## L10 PtZn [P4/mmm]
MS2 results
formation enthalpy: -0.6 eV/atom

## YAlGa2N4 [I-4], +1.6% uniaxial strain along [001], other dimensions held
mBJ results
harmonic average of the effective mass of holes over crystal directions: 2.023 m0

## monoclinic NaCoGe3O8 [Pc]
DFT-r2SCAN results
magnetization M: 0.3 μB/atom

## cubic Cu3AsS4 [P-43m]
DFT-r2SCAN results
formation enthalpy: 0.0 eV/atom
expt.: Cu3AsS4 (Pmn21): formation enthalpy -172.2 kJ/mol, or -0.2231 eV/atom (powder, 298 K, EMF)

## rock-salt hafnium nitride [Fm-3m], -0.5% biaxial strain in the (001) plane
DFT-PBEsol results
cell volume per atom: 11 Å³/atom
expt.: unstrained HfN (Fm-3m): volume 11.53 Å³/atom (diffraction)

## orthorhombic BaSrHf2O6 [Amm2]
DFT-PBEsol results
a-axis lattice constant: 8.241 Å
lattice parameter b: 5.828 Å
c: 5.828 Å
density: 8.044 g/cm³
mean nearest-neighbour distance: 2.222 Å

## Ti3Mo3Si4 [Amm2]
DFT-PBE results
cell volume per atom: 15 Å³/atom

## monoclinic CuC5N3H4S [P21], at 2 GPa
DFT-HSE06 results
calculated energy gap: 2.4 eV